Computed values

Mo2AlNi in Cmmm | MACE-MPA-0 (machine-learned potential) | volume 14 Å³/atom
CrGe$_4$ in Im-3m | DFT-LDA | volume 17 Å³/atom
Ag3AuSe2 in R32, -1% uniaxial strain along [11-20] | HSE06 hybrid DFT | volume 23 Å³/atom; vs expt.: unstrained Ag3AuSe2 (I4132): volume = 20.62 Å³/atom (diffraction)
Zr$_2$CoSi$_2$ in C2/m, under uniaxial strain of +1.6% in the [010] direction | r2SCAN+rVV10 | volume 16 Å³/atom
CoMoF6 in R-3 | DFT-LDA (remark: not the ground state; doubtful: it relaxed to a cell whose proportions differ from the given one's by over 8%) | volume 11 Å³/atom
ZrHfGe$_2$Sb$_2$ in P4mm | r2SCAN meta-GGA | volume 21 Å³/atom
Sb2S2Se in R-3m | DFT-LDA | volume 24 Å³/atom
SrCaZr2O6 in Pmc21 | r2SCAN+rVV10 | volume 13 Å³/atom
B3 calcium telluride, pressure: 1.5 GPa | r2SCAN meta-GGA | volume 42 Å³/atom; vs expt.: CaTe (Fm-3m) at ambient pressure: volume = 31.93 Å³/atom (diffraction)
HfCo2In in Fm-3m | OFR2 | volume 15 Å³/atom
Ta$_2$Ti$_2$CN in P3m1 | SOGGA | volume 13 Å³/atom
SrCaGa in P4/nmm | HSE06 hybrid DFT | volume 35 Å³/atom
Hg$_3$ZnSe$_4$ in R3m, +2% (11-20) biaxial strain | r2SCAN meta-GGA | volume 28 Å³/atom
Zr$_3$VN$_2$ in Amm2 | r2SCAN meta-GGA | volume 15 Å³/atom
V$_4$CrMo$_5$ in Amm2 | r2SCAN+rVV10 | volume 14 Å³/atom
Mg$_2$Cu$_3$As in R-3m | vdW-DF-cx | volume 15 Å³/atom
YInGe$_2$O$_7$ in C2, -1% (001) biaxial strain | r2SCAN meta-GGA | volume 13 Å³/atom
barium pyroarsenate (Ba$_2$As$_2$O$_7$) in Imma | SevenNet-l3i5 (machine-learned potential) | volume 14 Å³/atom
SrCaMnSeO$_6$ in I-4 | PET-OMat-S (machine-learned potential) (remark: not the ground state) | volume 12 Å³/atom
BaNbAuAs$_2$ in I-4m2 | r2SCAN meta-GGA | volume 24 Å³/atom
AlP$_2$ in P6/mmm | DFT-LDA | volume 15 Å³/atom
aluminum niobate (AlNbO$_4$) in Pnc2, under uniaxial strain of +2.4% in the [100] direction | DFT-LDA | volume 10 Å³/atom
tetragonal Mn$_3$Ga, under uniaxial strain of -2% in the [001] direction | r2SCAN meta-GGA | volume 13 Å³/atom
LaPtInGa$_2$ in F222 | MACE-MPA-0 (machine-learned potential) | volume 21 Å³/atom
BaAlSnH in P3m1 | DFT (PBEsol) | volume 23 Å³/atom
CdHe$_2$HfF$_6$ in Fm-3m | HSE06 hybrid DFT | volume 15 Å³/atom
Sn$_2$CSi in P-6m2 | r2SCAN+SOC | volume 22 Å³/atom
Ga$_2$At$_3$ in I4$_1$/amd | PET-MAD-S 1.6 (machine-learned potential) | volume 38 Å³/atom
Rb2AsI5 in I4mm | DFT-LDA | volume 42 Å³/atom
SnSi5C2 in Amm2 | rSCAN | volume 16 Å³/atom
NaLaSe$_2$ in R-3m | DFT (PBEsol) | volume 28 Å³/atom
WMoPt$_4$ in P4/mmm, under uniaxial strain of +2.4% in the [001] direction | SevenNet-l3i5 (machine-learned potential) | volume 16 Å³/atom